Calculated properties

tetragonal TaW7 [P4/mmm] was studied in DFT (r2SCAN), where its volume equals 16.1 Å³/atom.
Within DFT (r2SCAN), Ag3Au5In [C2/m] is found to have a net magnetic moment of 0.00 μB/atom.
triclinic MgZn3(NH2)4F4 [P1] was studied in hybrid DFT (HSE06), where its computed least direct gap equals 4.98 eV, its density equals 2.51 g/cm³ and its energy above competing phases equals 49 meV/atom.
hexagonal Hf3ZnC2 [P6_3/mmc] was studied in DFT (r2SCAN), where its density equals 11.47 g/cm³, its energy above competing phases equals 52 meV/atom, its cohesive energy equals 6.76 eV/atom and its states at Fermi level equals 0.27 per eV per atom.
Experiment gives Na2CrO4 (Cmcm) a formation enthalpy of -1334 kJ/mol, or -1.975 eV/atom (298 K). rhombohedral Na2CrO4 [R-3] was studied in r2SCAN+U, where its formation energy equals -1.97 eV/atom.
tetragonal CaGd2Al4SiO12 [I4_1/acd] (site: Ca) was studied in PBEsol ΔSCF, scaled to measurement, where its energy of Ce³⁺'s lowest 4f-5d absorption equals 2.57 eV and its energy of Ce³⁺'s 5d-4f emission equals 2.28 eV.
monoclinic Ba2AuO3 [C2/m] was studied in r2SCAN+rVV10, where its shear modulus equals 34 GPa and its Young's modulus equals 89 GPa.
cubic Mg4Ag11Be [Pm-3m] was studied in DFT (r2SCAN), where its density equals 7.91 g/cm³, its energy above competing phases equals 64 meV/atom, its cohesive energy equals 2.70 eV/atom and its states at Fermi level equals 0.30 per eV per atom.
Within DFT (r2SCAN), orthorhombic AgCO3 [Cmcm] is found to have a formation energy of -0.89 eV/atom.
the tetragonal MgNi4As2(1 1 0) surface [P4_2/mnm] (no spin) was studied in DFT (r2SCAN), where its surface energy equals 1.27 J/m2.
the tetragonal Tl2GaAlTe4(1 0 0) surface [I-42m] was studied in r2SCAN+rVV10, where its surface energy equals 0.31 J/m2.
In the lab, Zn2Te3O8 (C2/c) shows a formation enthalpy of -1722 kJ/mol, or -1.373 eV/atom (powder, 298.15 K, acid-solution calorimetry in 5 N HCl). Within HSEsol, zincospiroffite (Zn2Te3O8) is found to have a formation energy of -1.23 eV/atom.